Simulation summary

| formula | symmetry | case | expt. | theory | remark | net moment [μB per atom] |
|---|---|---|---|---|---|---|
| ordered Mg0.5Zn1.5Ni | #191 | cell parameters taken from MgPd2Zn3 | - | rev-vdW-DF2 | - | 0.0 |
| Se4 Sn2 Te2 V1 | #12 | cell parameters taken from VPt2Se4Te2 | - | r²SCAN+rVV10 | - | 0.2 |
| Au1 Ni4 | #166 | - | - | PBEsol+SOC | - | 0.5 |
| MgFePt2 | P4/mmm | +1% biaxial strain in the (001) plane | - | HSE06 | - | 1.0 |
| Co1 Ni4 Ru3 | #123 | cell parameters taken from CoPt3Ni4 | - | TASK | - | 1.0 |
| Ge2 Mn3 Sn1 | #191 | - | - | HSE12s | doubtful: it relaxed to a cell whose proportions differ from the given one's by over 8% | 2.1 |
| Au2 Co1 Ru1 | #119 | - | - | OFR2 | - | 0.9 |
| Co3 P4 Ru1 Y2 | #21 | - | - | HSE06 | - | 0.2 |
| Zr2MoS6 | C2/m | - | - | LDA | - | 0.0 |
| Co4 Ni1 Pd1 Y6 | #139 | uniaxial strain ∥ [100]: -1.2% | - | HSE06 | - | 0.2 |
| Co8 N1 | #225 | applied [001]–[110] shear of +1.5% | - | HSE06 | doubtful: the cells may be in different spin or electronic states, so their differences needn't come from the stated change | 1.7 |
| Co1 Cr1 Fe1 Pb1 | #216 | - | - | PBEsol+SOC | - | 0.8 |
| Fe1 O4 Ta1 | #119 | - | - | r²SCAN+rVV10 | - | 0.0 |
| Mn1 Se2 Zn1 | #166 | - | - | r2SCAN | not the ground state | 1.2 |
| ilmenite NiTiO3 | R-3 | - | saturation moment per atom 0.446 μB (in a saturating field, 1.5 K, pulsed-field magnetisation) | PBEsol | not the ground state | 0.4 |
| C6 Mn2 P6 Ru1 | #162 | - | - | WC | not the ground state | 0.7 |
| Ba1 Fe1 O6 Ru1 | #149 | - | - | PBEsol | doubtful | 0.0 |
| Ag1 Mn1 Se2 | #122 | - | - | PBEsol | not the ground state | 0.0 |
| FeSn2 | P4/mmm | - | - | LAK | - | 0.7 |
| Co1 Pt3 | #221 | biaxially strained by +1.5% in the (001) plane | unstrained Co0.25Pt0.75 (Pm-3m): saturation moment per atom 0.61 μB | r2SCAN | - | 0.8 |
| In1 Mn1 Pd2 | #225 | under an applied pressure of 2.5 GPa | - | TPSS | - | 1.1 |
| Co1 Ge1 La1 | #129 | - | - | PBEsol+SOC | - | 0.2 |
| Co2 Cu1 Ti3 | #123 | biaxially strained by +1.5% in the (001) plane | - | r2SCAN | - | 0.2 |
| SrPdNi4 | P-6m2 | - | - | r2SCAN | - | 0.4 |